Relaxed structures from a DFT study of Co on Si's site in Si (Fd-3m)

They can include metastable forms and reference structures, such as a clean host or a free molecule. Learned potentials proposed many of the starting structures, and made any amorphous part.

A periodic cell (CoSi127, atomic moments summing to 0.8 μB), relaxed in r2SCAN:
128
Lattice="10.8887 -10.8887 0 10.8887 0 10.8887 0 -10.8887 10.8887" pbc="T T T"
Si 1.955 -0.595 1.949
Si 10.279 -8.916 1.997
Si 7.496 -6.134 2.035
Si 4.748 -3.387 2.03
Si 11.556 -12.9 3.365
Si 8.862 -10.213 3.384
Si 6.128 -7.484 3.398
Si 3.401 -4.756 3.395
Si 2.036 -3.386 4.742
Si 4.748 -0.673 4.741
Si 10.204 -11.57 4.761
Si 7.492 -8.847 4.751
Si 12.931 -8.843 4.76
Si 4.762 -6.121 4.76
Si 10.21 -6.13 4.751
Si 7.483 -3.399 4.758
Si 11.57 -15.648 6.119
Si 8.847 -12.933 6.126
Si 14.289 -12.927 6.11
Si 6.128 -10.209 6.121
Si 11.569 -10.208 6.117
Si 3.403 -7.485 6.127
Si 8.848 -7.485 6.114
Si 6.126 -4.763 6.119
Si 10.21 -14.294 7.487
Si 7.487 -11.568 7.485
Si 12.931 -11.569 7.477
Si 4.764 -8.846 7.487
Si 10.208 -8.846 7.477
Si 15.655 -8.849 7.487
Si 2.042 -6.129 7.492
Si 7.487 -6.125 7.48
Si 12.929 -6.125 7.484
Si 4.762 -3.4 7.476
Si 10.209 -3.401 7.487
Si 7.493 -0.68 7.493
Si 8.851 -15.656 8.85
Si 14.292 -15.65 8.843
Si 6.129 -12.933 8.846
Si 11.571 -12.928 8.842
Si 17.013 -12.93 8.842
Si 8.85 -10.206 8.842
Si 14.289 -10.21 8.843
Si 6.127 -7.486 8.844
Si 11.567 -7.488 8.842
Si 8.848 -4.763 8.843
Si 11.578 -18.397 8.874
Si 3.395 -10.205 8.862
Si 10.215 -17.018 10.211
Si 7.491 -14.291 10.21
Si 12.931 -14.289 10.205
Si 4.769 -11.566 10.204
Si 10.209 -11.569 10.205
Si 15.651 -11.57 10.205
Si 18.38 -8.854 10.212
Si 7.49 -8.846 10.205
Si 12.93 -8.847 10.205
Si 4.77 -6.119 10.202
Si 10.208 -6.126 10.204
Si 15.653 -6.129 10.21
Si 7.482 -3.407 10.202
Si 12.928 -3.407 10.204
Si 2.032 -8.887 10.282
Si 10.253 -0.67 10.281
Co 11.548 -21.075 11.52
Si 8.874 -18.401 11.566
Si 14.299 -18.368 11.571
Si 6.124 -15.651 11.565
Si 11.574 -15.652 11.569
Si 17.015 -15.652 11.575
Si 3.373 -12.9 11.552
Si 8.85 -12.928 11.571
Si 14.29 -12.928 11.568
Si 19.731 -12.937 11.57
Si 6.127 -10.204 11.567
Si 11.569 -10.208 11.568
Si 17.012 -10.212 11.569
Si 8.85 -7.487 11.568
Si 14.289 -7.488 11.571
Si 11.566 -4.765 11.568
Si 12.935 -17.011 12.931
Si 10.211 -14.292 12.93
Si 15.65 -14.289 12.93
Si 7.487 -11.566 12.929
Si 12.929 -11.569 12.931
Si 18.373 -11.573 12.93
Si 4.77 -8.839 12.93
Si 10.209 -8.848 12.932
Si 15.653 -8.848 12.931
Si 7.489 -6.128 12.931
Si 12.928 -6.124 12.93
Si 10.201 -3.409 12.93
Si 14.261 -21.083 14.253
Si 11.574 -18.388 14.273
Si 17.019 -18.373 14.297
Si 8.847 -15.654 14.287
Si 19.735 -15.657 14.297
Si 14.292 -15.649 14.294
Si 6.117 -12.927 14.283
Si 11.569 -12.929 14.294
Si 17.011 -12.93 14.293
Si 8.849 -10.209 14.294
Si 14.29 -10.207 14.293
Si 11.57 -7.487 14.293
Si 15.652 -17.013 15.654
Si 12.93 -14.29 15.655
Si 18.374 -14.292 15.653
Si 10.211 -11.567 15.658
Si 15.651 -11.568 15.655
Si 7.491 -8.847 15.658
Si 12.93 -8.848 15.656
Si 10.209 -6.129 15.657
Si 17.01 -21.097 17.008
Si 14.294 -18.375 17.015
Si 19.742 -18.38 17.024
Si 11.569 -15.654 17.01
Si 17.014 -15.653 17.016
Si 8.848 -12.93 17.015
Si 14.289 -12.927 17.019
Si 11.571 -10.208 17.021
Si 18.377 -17.016 18.378
Si 15.651 -14.29 18.375
Si 12.929 -11.567 18.386
Si 10.215 -8.853 18.391
Si 17.018 -18.378 19.739
Si 14.294 -15.656 19.735
Si 11.568 -12.923 19.75
Si 19.76 -21.105 19.764

A periodic cell (CoSi53, charge +1), relaxed in HSE06:
54
Lattice="8.1665 -8.1665 0 8.1665 0 8.1665 0 -8.1665 8.1665" pbc="T T T"
Si 7.496 -6.115 2.028
Si 2.051 -0.67 2.028
Si 4.772 -3.394 2.081
Si 8.832 -10.205 3.408
Si 6.126 -7.495 3.409
Si 3.4 -4.766 3.418
Si 7.497 -8.833 4.769
Si 4.76 -6.108 4.788
Si 10.215 -6.119 4.774
Si 2.059 -3.406 4.789
Si 7.484 -3.385 4.786
Si 4.78 -0.68 4.786
Si 6.132 -10.199 6.117
Si 11.576 -10.198 6.142
Si 8.855 -7.477 6.136
Si 6.134 -4.758 6.143
Si 8.829 -12.949 6.156
Si 3.383 -7.498 6.156
Si 7.5 -11.54 7.481
Si 4.79 -8.832 7.481
Si 10.215 -8.836 7.491
Si 7.497 -6.117 7.491
Si 12.922 -6.121 7.483
Si 4.77 -3.396 7.488
Si 10.213 -3.412 7.483
Si 1.964 -6.202 7.572
Si 7.57 -0.596 7.559
Si 6.125 -12.911 8.806
Si 11.555 -12.944 8.842
Si 3.421 -10.208 8.805
Si 14.317 -10.182 8.842
Si 8.859 -10.196 8.858
Si 6.137 -7.475 8.858
Si 11.575 -7.48 8.859
Si 8.852 -4.757 8.859
Co 8.847 -15.653 8.953
Si 10.228 -11.557 10.199
Si 7.499 -8.834 10.21
Si 12.942 -8.843 10.2
Si 4.775 -6.107 10.199
Si 10.212 -6.12 10.21
Si 7.488 -3.392 10.2
Si 11.584 -15.616 11.572
Si 8.887 -12.916 11.572
Si 14.296 -12.916 11.568
Si 6.144 -10.189 11.584
Si 11.585 -10.201 11.568
Si 8.855 -7.477 11.579
Si 12.939 -11.559 12.923
Si 10.224 -8.839 12.921
Si 7.492 -6.11 12.92
Si 14.324 -15.616 14.315
Si 11.581 -12.92 14.286
Si 8.887 -10.176 14.315

A periodic cell (CoSi53, charge +1), relaxed in HSE06:
54
Lattice="8.1665 -8.1665 0 8.1665 0 8.1665 0 -8.1665 8.1665" pbc="T T T"
Si 7.47 -6.094 2.074
Si 4.773 -3.393 2.074
Si 2.073 -0.695 2.074
Si 8.83 -10.207 3.416
Si 6.124 -7.499 3.417
Si 3.403 -4.763 3.418
Si 7.49 -8.84 4.78
Si 4.768 -6.111 4.78
Si 10.222 -6.113 4.785
Si 2.057 -3.397 4.781
Si 7.488 -3.394 4.78
Si 4.772 -0.676 4.78
Si 8.831 -12.931 6.14
Si 6.127 -10.205 6.131
Si 11.58 -10.202 6.143
Si 3.402 -7.497 6.14
Si 8.854 -7.478 6.134
Si 6.129 -4.754 6.143
Si 7.501 -11.545 7.487
Si 4.787 -8.831 7.486
Si 10.217 -8.836 7.487
Si 2.051 -6.116 7.496
Si 7.496 -6.116 7.487
Si 12.924 -6.123 7.486
Si 4.772 -3.394 7.499
Si 10.211 -3.408 7.486
Si 7.494 -0.671 7.498
Si 6.129 -12.918 8.815
Si 3.415 -10.203 8.815
Co 8.852 -15.647 8.912
Si 11.575 -12.926 8.854
Si 8.861 -10.194 8.857
Si 14.301 -10.197 8.854
Si 6.138 -7.473 8.857
Si 11.574 -7.482 8.858
Si 8.85 -4.758 8.858
Si 10.224 -11.555 10.203
Si 7.496 -8.837 10.209
Si 12.936 -8.842 10.206
Si 4.778 -6.11 10.204
Si 10.214 -6.118 10.209
Si 7.488 -3.396 10.205
Si 11.584 -15.616 11.58
Si 8.887 -12.917 11.58
Si 14.301 -12.922 11.575
Si 6.141 -10.191 11.587
Si 11.576 -10.197 11.574
Si 8.855 -7.478 11.573
Si 12.94 -11.559 12.923
Si 10.217 -8.833 12.925
Si 7.497 -6.118 12.924
Si 14.309 -15.621 14.304
Si 11.586 -12.913 14.297
Si 8.881 -10.189 14.304

A periodic cell (CoSi53, charge -1), relaxed in HSE06:
54
Lattice="8.1665 -8.1665 0 8.1665 0 8.1665 0 -8.1665 8.1665" pbc="T T T"
Si 7.646 -6.304 1.854
Si 1.868 -0.514 1.853
Si 4.766 -3.399 2.014
Si 8.869 -10.159 3.337
Si 6.169 -7.463 3.338
Si 3.412 -4.755 3.399
Si 7.481 -8.849 4.722
Si 4.783 -6.132 4.734
Si 10.213 -6.12 4.727
Si 2.032 -3.387 4.736
Si 7.5 -3.411 4.746
Si 4.751 -0.668 4.742
Si 6.138 -10.197 6.123
Si 11.559 -10.2 6.109
Si 8.847 -7.487 6.097
Si 6.134 -4.771 6.109
Si 8.906 -12.939 6.177
Si 3.403 -7.426 6.172
Si 4.761 -3.405 7.446
Si 7.501 -11.566 7.474
Si 4.77 -8.833 7.473
Si 10.201 -8.839 7.476
Si 7.494 -6.132 7.475
Si 12.926 -6.135 7.476
Si 10.196 -3.404 7.478
Si 2.117 -6.065 7.653
Si 7.422 -0.729 7.706
Co 8.853 -15.644 8.562
Si 6.17 -12.974 8.824
Si 3.36 -10.161 8.823
Si 11.645 -12.855 8.878
Si 14.207 -10.292 8.885
Si 8.852 -10.205 8.861
Si 6.129 -7.48 8.86
Si 11.565 -7.491 8.861
Si 8.841 -4.767 8.861
Si 10.22 -11.557 10.228
Si 12.914 -8.858 10.23
Si 7.495 -8.838 10.221
Si 4.777 -6.113 10.228
Si 10.201 -6.131 10.222
Si 7.476 -3.416 10.23
Si 11.52 -15.672 11.503
Si 8.828 -12.982 11.502
Si 14.311 -12.951 11.62
Si 6.119 -10.214 11.57
Si 11.547 -10.189 11.621
Si 8.847 -7.486 11.618
Si 12.93 -11.57 12.943
Si 10.2 -8.83 13.005
Si 7.5 -6.136 13.006
Si 11.557 -12.94 14.293
Si 14.307 -15.703 14.353
Si 8.798 -10.183 14.358

A periodic cell (CoSi53, charge -2, net moment 1 μB), relaxed in HSE06 with forces of up to 0.10 eV/Å left:
54
Lattice="8.1665 -8.1665 0 8.1665 0 8.1665 0 -8.1665 8.1665" pbc="T T T"
Si 7.674 -6.318 1.995
Si 4.767 -3.407 1.993
Si 1.865 -0.495 1.996
Si 8.865 -10.167 3.386
Si 6.17 -7.477 3.388
Si 3.422 -4.753 3.403
Si 4.786 -6.143 4.735
Si 2.032 -3.388 4.734
Si 7.504 -3.423 4.737
Si 4.751 -0.673 4.736
Si 7.479 -8.861 4.777
Si 10.228 -6.114 4.782
Si 8.909 -12.934 6.126
Si 11.586 -10.228 6.118
Si 8.851 -7.489 6.139
Si 3.411 -7.438 6.122
Si 6.115 -4.756 6.116
Si 6.125 -10.218 6.159
Si 7.505 -11.603 7.48
Si 10.224 -8.861 7.481
Si 4.744 -8.835 7.481
Si 2.077 -6.109 7.509
Si 7.48 -6.116 7.482
Si 12.964 -6.142 7.478
Si 4.77 -3.407 7.507
Si 10.196 -3.376 7.482
Si 7.479 -0.686 7.533
Co 8.865 -15.644 8.666
Si 11.584 -12.925 8.828
Si 14.288 -10.216 8.825
Si 6.212 -13.019 8.872
Si 8.854 -10.222 8.853
Si 3.325 -10.127 8.871
Si 6.123 -7.488 8.856
Si 11.583 -7.491 8.854
Si 8.85 -4.76 8.857
Si 10.218 -11.589 10.212
Si 7.49 -8.856 10.212
Si 12.951 -8.856 10.211
Si 4.755 -6.123 10.211
Si 10.218 -6.126 10.212
Si 7.486 -3.387 10.209
Si 11.534 -15.666 11.558
Si 8.841 -12.979 11.555
Si 14.308 -12.942 11.578
Si 6.114 -10.228 11.568
Si 11.566 -10.204 11.58
Si 8.849 -7.488 11.587
Si 12.939 -11.573 12.933
Si 10.208 -8.847 12.956
Si 7.492 -6.131 12.961
Si 14.295 -15.715 14.293
Si 11.581 -12.923 14.328
Si 8.794 -10.207 14.296

A periodic cell (CoSi53, charge -3), relaxed in HSE06:
54
Lattice="8.1665 -8.1665 0 8.1665 0 8.1665 0 -8.1665 8.1665" pbc="T T T"
Si 7.728 -6.377 1.963
Si 4.762 -3.404 1.975
Si 1.805 -0.423 1.965
Si 8.892 -10.145 3.382
Si 6.179 -7.444 3.387
Si 3.418 -4.747 3.399
Si 4.769 -6.134 4.745
Si 2.029 -3.396 4.744
Si 7.495 -3.412 4.739
Si 4.756 -0.674 4.74
Si 7.476 -8.857 4.758
Si 10.225 -6.107 4.764
Si 8.917 -12.953 6.141
Si 11.579 -10.222 6.122
Si 8.848 -7.484 6.126
Si 3.385 -7.42 6.137
Si 6.112 -4.753 6.122
Si 6.124 -10.211 6.153
Si 7.496 -11.611 7.478
Si 10.215 -8.852 7.489
Si 4.726 -8.837 7.477
Si 7.481 -6.117 7.489
Si 12.973 -6.136 7.475
Si 4.763 -3.402 7.51
Si 10.196 -3.355 7.477
Si 1.994 -6.185 7.575
Si 7.531 -0.619 7.568
Co 8.847 -15.654 8.682
Si 11.555 -12.948 8.8
Si 14.308 -10.187 8.798
Si 6.227 -13.035 8.889
Si 8.852 -10.235 8.857
Si 3.301 -10.103 8.889
Si 6.101 -7.481 8.857
Si 11.594 -7.489 8.857
Si 8.844 -4.736 8.857
Si 10.216 -11.612 10.217
Si 7.484 -8.85 10.202
Si 12.976 -8.849 10.216
Si 4.726 -6.115 10.218
Si 10.21 -6.121 10.205
Si 7.485 -3.351 10.215
Si 8.81 -12.99 11.549
Si 11.518 -15.686 11.556
Si 14.305 -12.933 11.565
Si 6.108 -10.227 11.561
Si 11.563 -10.197 11.565
Si 8.846 -7.487 11.587
Si 12.932 -11.567 12.929
Si 10.21 -8.848 12.959
Si 7.486 -6.121 12.959
Si 14.306 -15.72 14.295
Si 11.574 -12.922 14.326
Si 8.775 -10.187 14.3

A periodic cell (CoSi53, charge -3, net moment 2 μB), relaxed in HSE06:
54
Lattice="8.1665 -8.1665 0 8.1665 0 8.1665 0 -8.1665 8.1665" pbc="T T T"
Si 7.603 -6.245 1.904
Si 1.92 -0.563 1.903
Si 4.763 -3.403 2.02
Si 8.908 -10.163 3.358
Si 6.17 -7.422 3.359
Si 3.413 -4.753 3.432
Si 7.493 -8.839 4.714
Si 10.204 -6.131 4.718
Si 4.774 -6.155 4.757
Si 2.011 -3.391 4.756
Si 7.515 -3.412 4.757
Si 4.754 -0.651 4.759
Si 6.142 -10.192 6.12
Si 11.582 -10.223 6.124
Si 8.847 -7.486 6.115
Si 6.109 -4.752 6.124
Si 8.899 -12.936 6.155
Si 3.396 -7.434 6.156
Si 7.482 -11.585 7.48
Si 4.747 -8.852 7.48
Si 10.213 -8.849 7.478
Si 2.042 -6.125 7.543
Si 7.481 -6.121 7.479
Si 12.947 -6.118 7.479
Si 4.764 -3.403 7.521
Si 10.214 -3.387 7.48
Si 7.506 -0.66 7.566
Co 8.862 -15.636 8.693
Si 11.567 -12.933 8.831
Si 14.298 -10.201 8.823
Si 6.154 -12.961 8.895
Si 3.372 -10.178 8.895
Si 8.843 -10.21 8.855
Si 6.12 -7.49 8.854
Si 11.576 -7.483 8.854
Si 8.85 -4.759 8.854
Si 10.201 -11.588 10.215
Si 7.482 -8.849 10.227
Si 12.956 -8.839 10.213
Si 4.743 -6.133 10.216
Si 10.213 -6.121 10.224
Si 7.492 -3.379 10.212
Si 11.523 -15.715 11.527
Si 8.787 -12.976 11.528
Si 14.305 -12.942 11.572
Si 6.112 -10.219 11.596
Si 11.558 -10.194 11.571
Si 8.848 -7.485 11.604
Si 12.933 -11.566 12.925
Si 10.209 -8.849 12.975
Si 7.483 -6.125 12.975
Si 14.301 -15.707 14.329
Si 11.556 -12.943 14.285
Si 8.792 -10.2 14.327

A periodic cell (CoSi53, charge -1, net moment 2 μB), relaxed in HSE06:
54
Lattice="8.1665 -8.1665 0 8.1665 0 8.1665 0 -8.1665 8.1665" pbc="T T T"
Si 4.763 -3.404 2.017
Si 7.548 -6.194 2.085
Si 1.982 -0.608 2.086
Si 8.839 -10.198 3.411
Si 6.128 -7.496 3.414
Si 3.408 -4.758 3.402
Si 7.476 -8.856 4.784
Si 4.761 -6.136 4.754
Si 10.223 -6.111 4.785
Si 2.029 -3.404 4.754
Si 7.496 -3.399 4.753
Si 4.767 -0.671 4.753
Si 8.877 -12.946 6.123
Si 6.116 -10.22 6.147
Si 11.58 -10.22 6.113
Si 3.39 -7.457 6.121
Si 8.848 -7.484 6.135
Si 6.113 -4.753 6.113
Si 7.505 -11.585 7.476
Si 10.218 -8.856 7.474
Si 4.751 -8.829 7.474
Si 2.011 -6.163 7.501
Si 7.477 -6.113 7.475
Si 12.945 -6.138 7.475
Si 4.764 -3.402 7.498
Si 10.194 -3.383 7.478
Si 7.514 -0.643 7.496
Co 8.843 -15.657 8.85
Si 6.175 -12.98 8.841
Si 11.554 -12.948 8.796
Si 3.356 -10.154 8.842
Si 8.853 -10.214 8.848
Si 14.306 -10.19 8.797
Si 6.121 -7.481 8.848
Si 11.574 -7.49 8.847
Si 8.843 -4.756 8.848
Si 10.22 -11.588 10.189
Si 12.948 -8.855 10.19
Si 7.484 -8.85 10.198
Si 4.75 -6.112 10.19
Si 10.213 -6.119 10.198
Si 7.478 -3.38 10.189
Si 11.569 -15.639 11.58
Si 8.859 -12.938 11.577
Si 14.298 -12.929 11.556
Si 6.119 -10.214 11.564
Si 11.566 -10.205 11.556
Si 8.848 -7.485 11.562
Si 12.932 -11.566 12.915
Si 10.209 -8.845 12.924
Si 7.488 -6.123 12.924
Si 14.301 -15.676 14.284
Si 11.582 -12.914 14.314
Si 8.822 -10.194 14.287

A periodic cell (CoSi53, charge -2, net moment 3 μB), relaxed in HSE06:
54
Lattice="8.1665 -8.1665 0 8.1665 0 8.1665 0 -8.1665 8.1665" pbc="T T T"
Si 7.511 -6.146 2.011
Si 4.763 -3.402 2.028
Si 2.021 -0.654 2.011
Si 8.88 -10.196 3.39
Si 6.138 -7.452 3.391
Si 3.404 -4.761 3.418
Si 7.49 -8.844 4.736
Si 10.207 -6.124 4.739
Si 4.758 -6.148 4.765
Si 2.018 -3.407 4.767
Si 7.509 -3.398 4.768
Si 4.769 -0.659 4.764
Si 8.881 -12.952 6.143
Si 6.132 -10.2 6.121
Si 11.578 -10.217 6.123
Si 3.381 -7.452 6.143
Si 8.847 -7.485 6.119
Si 6.114 -4.756 6.123
Si 7.487 -11.584 7.471
Si 4.747 -8.847 7.471
Si 10.211 -8.848 7.478
Si 1.989 -6.179 7.528
Si 7.485 -6.12 7.478
Si 12.948 -6.122 7.472
Si 4.764 -3.403 7.51
Si 10.212 -3.388 7.47
Si 7.537 -0.627 7.522
Si 11.546 -12.953 8.803
Si 8.842 -10.213 8.844
Si 14.314 -10.185 8.802
Si 6.119 -7.49 8.843
Si 11.578 -7.481 8.844
Si 8.852 -4.755 8.845
Co 8.844 -15.655 8.89
Si 6.133 -12.936 8.87
Si 3.394 -10.2 8.869
Si 10.207 -11.587 10.193
Si 7.485 -8.847 10.207
Si 12.955 -8.842 10.193
Si 4.745 -6.127 10.193
Si 10.211 -6.123 10.204
Si 7.489 -3.38 10.194
Si 11.568 -10.202 11.55
Si 11.559 -15.68 11.559
Si 8.818 -12.939 11.558
Si 14.295 -12.933 11.551
Si 6.123 -10.212 11.583
Si 8.848 -7.485 11.58
Si 12.934 -11.565 12.912
Si 10.215 -8.851 12.936
Si 7.482 -6.118 12.936
Si 14.31 -15.682 14.306
Si 11.569 -12.933 14.284
Si 8.817 -10.188 14.308

A periodic cell (CoSi53, charge +1), relaxed in DD-RSH-CAM with forces of up to 0.11 eV/Å left:
54
Lattice="8.1665 -8.1665 0 8.1665 0 8.1665 0 -8.1665 8.1665" pbc="T T T"
Si 7.417 -6.046 2.116
Si 4.772 -3.394 2.074
Si 2.126 -0.748 2.119
Si 8.829 -10.222 3.415
Si 6.108 -7.499 3.416
Si 3.403 -4.763 3.41
Si 7.502 -8.828 4.767
Si 4.747 -6.113 4.791
Si 10.211 -6.123 4.766
Si 2.053 -3.422 4.793
Si 7.488 -3.368 4.788
Si 4.797 -0.679 4.788
Si 6.139 -10.194 6.115
Si 11.577 -10.2 6.123
Si 8.857 -7.476 6.136
Si 6.133 -4.755 6.123
Si 8.843 -12.956 6.159
Si 3.38 -7.482 6.157
Si 7.508 -11.539 7.476
Si 4.794 -8.824 7.474
Si 10.22 -8.84 7.482
Si 7.493 -6.112 7.482
Si 12.918 -6.122 7.478
Si 4.769 -3.397 7.477
Si 10.209 -3.413 7.48
Si 7.539 -0.622 7.538
Si 1.984 -6.187 7.558
Si 6.124 -12.909 8.79
Si 11.558 -12.941 8.818
Si 3.425 -10.207 8.789
Si 14.31 -10.188 8.822
Si 8.857 -10.19 8.854
Si 6.142 -7.475 8.854
Si 11.569 -7.477 8.853
Si 8.855 -4.763 8.854
Co 8.84 -15.662 9.055
Si 10.232 -11.552 10.186
Si 7.502 -8.831 10.209
Si 12.935 -8.846 10.19
Si 4.78 -6.102 10.187
Si 10.213 -6.119 10.209
Si 7.485 -3.397 10.189
Si 11.603 -15.615 11.576
Si 8.889 -12.9 11.573
Si 14.295 -12.914 11.564
Si 6.143 -10.189 11.571
Si 11.586 -10.203 11.565
Si 8.856 -7.475 11.579
Si 12.94 -11.559 12.928
Si 10.229 -8.837 12.92
Si 7.491 -6.107 12.92
Si 14.327 -15.624 14.315
Si 11.573 -12.925 14.281
Si 8.882 -10.168 14.316

A periodic cell (CoSi53, charge +1, net moment 2 μB), relaxed in DD-RSH-CAM:
54
Lattice="8.1665 -8.1665 0 8.1665 0 8.1665 0 -8.1665 8.1665" pbc="T T T"
Si 4.774 -3.392 2.063
Si 7.382 -6.024 2.155
Si 2.146 -0.782 2.156
Si 8.834 -10.224 3.415
Si 6.106 -7.497 3.416
Si 3.403 -4.763 3.398
Si 7.495 -8.837 4.773
Si 4.761 -6.114 4.782
Si 10.215 -6.118 4.771
Si 2.052 -3.407 4.784
Si 7.493 -3.379 4.783
Si 4.784 -0.672 4.782
Si 8.879 -12.933 6.142
Si 6.133 -10.2 6.125
Si 11.576 -10.197 6.126
Si 8.855 -7.477 6.123
Si 3.403 -7.449 6.14
Si 6.136 -4.755 6.126
Si 7.515 -11.55 7.479
Si 4.785 -8.818 7.478
Si 10.214 -8.835 7.488
Si 2.09 -6.082 7.512
Si 7.498 -6.117 7.487
Si 12.925 -6.128 7.483
Si 4.772 -3.394 7.493
Si 10.205 -3.407 7.483
Si 7.434 -0.726 7.507
Si 6.126 -12.911 8.799
Si 11.592 -12.908 8.831
Si 3.422 -10.205 8.798
Si 14.277 -10.221 8.848
Si 6.14 -7.473 8.85
Co 8.857 -15.641 8.889
Si 8.86 -10.194 8.85
Si 11.571 -7.481 8.851
Si 8.851 -4.76 8.851
Si 10.231 -11.55 10.2
Si 7.506 -8.827 10.208
Si 12.924 -8.848 10.208
Si 4.784 -6.103 10.2
Si 10.209 -6.122 10.21
Si 7.483 -3.407 10.208
Si 11.597 -15.622 11.571
Si 8.879 -12.904 11.57
Si 14.304 -12.93 11.586
Si 6.146 -10.186 11.564
Si 11.569 -10.195 11.586
Si 8.857 -7.476 11.581
Si 12.94 -11.56 12.933
Si 10.217 -8.823 12.951
Si 7.507 -6.118 12.952
Si 14.311 -15.648 14.306
Si 11.577 -12.922 14.288
Si 8.854 -10.184 14.308

A periodic cell (CoSi53, net moment 1 μB), relaxed in DD-RSH-CAM:
54
Lattice="8.1665 -8.1665 0 8.1665 0 8.1665 0 -8.1665 8.1665" pbc="T T T"
Si 7.421 -6.059 2.114
Si 4.773 -3.393 2.052
Si 2.111 -0.743 2.115
Si 8.845 -10.215 3.417
Si 6.114 -7.486 3.418
Si 3.404 -4.761 3.407
Si 7.494 -8.837 4.762
Si 4.767 -6.116 4.772
Si 10.216 -6.117 4.762
Si 2.049 -3.4 4.773
Si 7.494 -3.387 4.773
Si 4.778 -0.672 4.772
Si 8.884 -12.927 6.146
Si 6.136 -10.197 6.133
Si 11.572 -10.195 6.135
Si 8.855 -7.478 6.125
Si 3.409 -7.445 6.144
Si 6.138 -4.76 6.135
Si 7.513 -11.555 7.479
Si 4.779 -8.82 7.478
Si 10.212 -8.832 7.488
Si 2.095 -6.076 7.501
Si 7.501 -6.12 7.487
Si 12.93 -6.127 7.483
Si 4.771 -3.395 7.485
Si 10.206 -3.402 7.483
Si 7.433 -0.728 7.497
Si 6.128 -12.913 8.823
Si 11.594 -12.906 8.837
Si 3.42 -10.203 8.822
Si 14.275 -10.223 8.85
Co 8.854 -15.645 8.868
Si 8.858 -10.196 8.858
Si 6.138 -7.474 8.858
Si 11.574 -7.48 8.86
Si 8.852 -4.757 8.86
Si 10.229 -11.556 10.201
Si 7.506 -8.827 10.21
Si 12.932 -8.847 10.208
Si 4.778 -6.105 10.201
Si 10.208 -6.123 10.211
Si 7.485 -3.399 10.209
Si 11.591 -15.632 11.576
Si 8.869 -12.911 11.574
Si 14.304 -12.929 11.588
Si 6.143 -10.19 11.572
Si 11.57 -10.195 11.588
Si 8.857 -7.476 11.595
Si 12.941 -11.558 12.933
Si 10.22 -8.828 12.955
Si 7.503 -6.115 12.955
Si 14.305 -15.655 14.31
Si 11.576 -12.923 14.295
Si 8.847 -10.191 14.311

A periodic cell (CoSi53, charge -1), relaxed in DD-RSH-CAM with forces of up to 0.20 eV/Å left:
54
Lattice="8.1665 -8.1665 0 8.1665 0 8.1665 0 -8.1665 8.1665" pbc="T T T"
Si 7.606 -6.248 2.031
Si 4.764 -3.403 1.997
Si 1.925 -0.555 2.034
Si 8.846 -10.186 3.39
Si 6.145 -7.486 3.393
Si 3.411 -4.755 3.389
Si 4.774 -6.13 4.736
Si 2.035 -3.394 4.736
Si 7.492 -3.409 4.738
Si 4.755 -0.676 4.738
Si 7.479 -8.854 4.768
Si 10.221 -6.112 4.774
Si 8.894 -12.928 6.126
Si 6.125 -10.208 6.15
Si 11.573 -10.216 6.112
Si 8.848 -7.485 6.127
Si 3.409 -7.437 6.124
Si 6.119 -4.759 6.112
Si 7.511 -11.579 7.478
Si 10.214 -8.852 7.475
Si 4.755 -8.821 7.477
Si 2.098 -6.076 7.512
Si 7.481 -6.119 7.476
Si 12.942 -6.147 7.479
Si 4.762 -3.405 7.483
Si 10.185 -3.388 7.482
Si 7.433 -0.721 7.527
Co 8.852 -15.648 8.714
Si 6.194 -12.997 8.834
Si 11.596 -12.905 8.834
Si 14.261 -10.236 8.833
Si 3.337 -10.137 8.836
Si 8.856 -10.209 8.858
Si 6.124 -7.476 8.858
Si 11.57 -7.495 8.857
Si 8.838 -4.762 8.858
Si 10.224 -11.574 10.21
Si 12.938 -8.859 10.209
Si 7.49 -8.843 10.21
Si 4.76 -6.11 10.21
Si 10.205 -6.128 10.209
Si 7.473 -3.394 10.208
Si 11.551 -15.648 11.562
Si 8.852 -12.953 11.558
Si 14.3 -12.935 11.588
Si 6.115 -10.218 11.554
Si 11.563 -10.199 11.589
Si 8.847 -7.485 11.592
Si 12.932 -11.567 12.94
Si 10.205 -8.842 12.961
Si 7.489 -6.129 12.96
Si 14.286 -15.699 14.292
Si 11.573 -12.924 14.321
Si 8.8 -10.207 14.297

A periodic cell (CoSi53, charge -2, net moment 1 μB), relaxed in DD-RSH-CAM with forces of up to 0.13 eV/Å left:
54
Lattice="8.1665 -8.1665 0 8.1665 0 8.1665 0 -8.1665 8.1665" pbc="T T T"
Si 7.6 -6.241 2.041
Si 4.767 -3.408 2.007
Si 1.938 -0.569 2.042
Si 8.876 -10.186 3.401
Si 6.153 -7.467 3.403
Si 3.411 -4.764 3.401
Si 7.482 -8.859 4.764
Si 4.774 -6.14 4.752
Si 10.225 -6.117 4.77
Si 2.035 -3.401 4.752
Si 7.5 -3.413 4.753
Si 4.763 -0.675 4.753
Si 8.895 -12.938 6.121
Si 6.127 -10.217 6.148
Si 11.579 -10.22 6.131
Si 8.852 -7.49 6.128
Si 3.406 -7.447 6.121
Si 6.121 -4.763 6.132
Si 7.502 -11.598 7.482
Si 10.214 -8.852 7.49
Si 4.744 -8.842 7.481
Si 2.069 -6.111 7.469
Si 7.491 -6.127 7.49
Si 12.962 -6.139 7.481
Si 4.768 -3.407 7.513
Si 10.203 -3.378 7.481
Si 7.484 -0.684 7.486
Co 8.865 -15.643 8.714
Si 11.566 -12.946 8.805
Si 14.309 -10.198 8.8
Si 6.19 -12.995 8.876
Si 3.347 -10.151 8.877
Si 8.857 -10.228 8.857
Si 6.113 -7.485 8.855
Si 11.59 -7.495 8.856
Si 8.846 -4.749 8.855
Si 10.22 -11.605 10.205
Si 7.49 -8.85 10.199
Si 12.97 -8.855 10.202
Si 4.74 -6.123 10.207
Si 10.211 -6.129 10.198
Si 7.486 -3.37 10.203
Si 11.551 -15.676 11.573
Si 8.832 -12.96 11.57
Si 14.302 -12.935 11.561
Si 6.123 -10.219 11.566
Si 11.571 -10.206 11.559
Si 8.853 -7.492 11.577
Si 12.936 -11.57 12.924
Si 10.215 -8.854 12.943
Si 7.489 -6.128 12.94
Si 14.299 -15.702 14.288
Si 11.582 -12.926 14.317
Si 8.804 -10.207 14.291
